DFT results

LAK predicts that CoAg (Cmmm) has an electronic density of states near the Fermi level (within about 0.2 eV) of 0.472 states/eV per atom, an average v_F of 5.665 10⁵ m/s, a spin polarization near E_F of -48.98 % and a largest single-site spin moment (m_max) of 2.117 μ_B. PBEsol predicts that ScFe2BiO6 (R3) has an electronic density of states near the Fermi level (within about 0.2 eV) of 0.508 states/eV per atom, a spin polarization near E_F of -99.71 % and a largest single-site spin moment (m_max) of 3.561 μ_B. SCAN gives CdPbAs2 (P-4m2) (at 8 GPa) an electronic density of states near the Fermi level (within about 0.2 eV) of 0.095 states/eV per atom. WC gives W2CoGa (Fm-3m) (on the lattice of Fe2CoGa) an electronic density of states near the Fermi level (within about 0.2 eV) of 0.722 states/eV per atom, an average v_F of 4.091 10⁵ m/s, a spin polarization near E_F of -49.63 % and a largest single-site spin moment (m_max) of 0.912 μ_B. optB88-vdW gives NbSnS4 (P2/m) (-1.5% uniaxial strain along [010]) an electronic density of states near the Fermi level (within about 0.2 eV) of 0.422 states/eV per atom. r2SCAN+D3(BJ) gives CsCl-type LiAu (Pm-3m) an electronic density of states near the Fermi level (within about 0.2 eV) of 0.233 states/eV per atom, an average v_F of 11.56 10⁵ m/s, an elastic constant C11 of 66.11 GPa, an elastic constant C12 of 69.82 GPa and an elastic constant C44 of 46.31 GPa. PBE+D3(BJ) gives VSnS4 (P2/m) (+1.6% uniaxial strain along [001]) an electronic density of states near the Fermi level (within about 0.2 eV) of 0.462 states/eV per atom, a spin polarization near E_F of 56.33 %, a largest single-site spin moment (m_max) of 0.792 μ_B, a strain-induced change in total energy of 1.953 meV atom⁻¹ and a σ_uniaxial (tensile > 0) of 2.026 GPa. PBEsol predicts that rock-salt ScP (Fm-3m) (at 16 GPa) has an electronic density of states near the Fermi level (within about 0.2 eV) of 0.136 states/eV per atom. PBEsol gives WCoAl2 (P4/mmm) an electronic density of states near the Fermi level (within about 0.2 eV) of 0.533 states/eV per atom, an average v_F of 4.114 10⁵ m/s, a VRH shear modulus G of 81.86 GPa, a Hill-averaged Young's modulus of 215.9 GPa, an elastic constant C11 of 384.7 GPa and an elastic constant C12 of 76.39 GPa. PBEsol predicts that MnPdNi6 (P4/mmm) has an electronic density of states near the Fermi level (within about 0.2 eV) of 1.452 states/eV per atom, a spin polarization near E_F of -33.21 % and a largest single-site spin moment (m_max) of 3.046 μ_B. PBE predicts that WMoGe2Si2 (Amm2) (+1% biaxial strain in the (001) plane) (remark: doubtful) has an electronic density of states near the Fermi level (within about 0.2 eV) of 0.148 states/eV per atom. rev-vdW-DF2 predicts that TaMoS3Se (P3m1) (+1% biaxial strain in the (0001) plane) has an electronic density of states near the Fermi level (within about 0.2 eV) of 0.449 states/eV per atom. LDA gives SnCd3Se3Te (P4mm) an electronic density of states near the Fermi level (within about 0.2 eV) of 0.203 states/eV per atom. PBE gives TiPt2NiSi4 (Pm) (+2% uniaxial strain along [010], other dimensions held) an electronic density of states near the Fermi level (within about 0.2 eV) of 0.572 states/eV per atom, a strain-induced change in total energy of 3.216 meV atom⁻¹ and a σ_uniaxial (tensile > 0) of 3.515 GPa. optB86b-vdW predicts that a 2D sheet of HfSnSe4 has an electronic density of states near the Fermi level (within about 0.2 eV) of 0.205 states/eV per atom. r2SCAN+SOC predicts that GeSi3C4 (Cm) has an electronic density of states near the Fermi level (within about 0.2 eV) of 0.148 states/eV per atom. vdW-DF-cx gives In2O2Te (I4/mmm) (on the lattice of Bi2O2Te) an electronic density of states near the Fermi level (within about 0.2 eV) of 0.475 states/eV per atom. SCAN predicts that ZrNiSi2 (Pmn2_1) (-0.5% biaxial strain in the (010) plane) has an electronic density of states near the Fermi level (within about 0.2 eV) of 0.271 states/eV per atom. LDA gives SbNbS4 (P-6m2) (+2% biaxial strain in the (0001) plane) an electronic density of states near the Fermi level (within about 0.2 eV) of 0.676 states/eV per atom, a strain-induced change in total energy of 8.186 meV atom⁻¹ and a mean biaxial stress (tension positive) of 3.323 GPa. PBEsol gives rock-salt HfN (Fm-3m) (at 1.5 GPa) an electronic density of states near the Fermi level (within about 0.2 eV) of 0.298 states/eV per atom, an average v_F of 11.09 10⁵ m/s, a directionally averaged bare plasma frequency of 9.383 eV and an orientationally averaged ρλ figure of merit of 6.469 10⁻¹⁶ Ω m². Experimentally, HfN (Fm-3m) has a plasma energy of 8.01 eV (film, 295 K, Drude-Lorentz fit to published optical spectra). r²SCAN gives TaRuCo2 (P4/mmm) (+5.4% shear strain between [110] and [001]) an electronic density of states near the Fermi level (within about 0.2 eV) of 0.908 states/eV per atom, an average v_F of 3.420 10⁵ m/s, a strain-induced change in total energy of 21.50 meV atom⁻¹ and a tangential stress of 10.01 GPa. PBE+SOC gives Pd (Fm-3m) (at 4.5 GPa) an electronic density of states near the Fermi level (within about 0.2 eV) of 2.069 states/eV per atom and an average v_F of 2.891 10⁵ m/s. PBEsol predicts that a 2D sheet of WMoTe4 (+2% biaxial strain in its plane) (remark: doubtful) has an electronic density of states near the Fermi level (within about 0.2 eV) of 0.182 states/eV per atom. PBEsol gives Ga3Ge (C2/m) an electronic density of states near the Fermi level (within about 0.2 eV) of 0.408 states/eV per atom.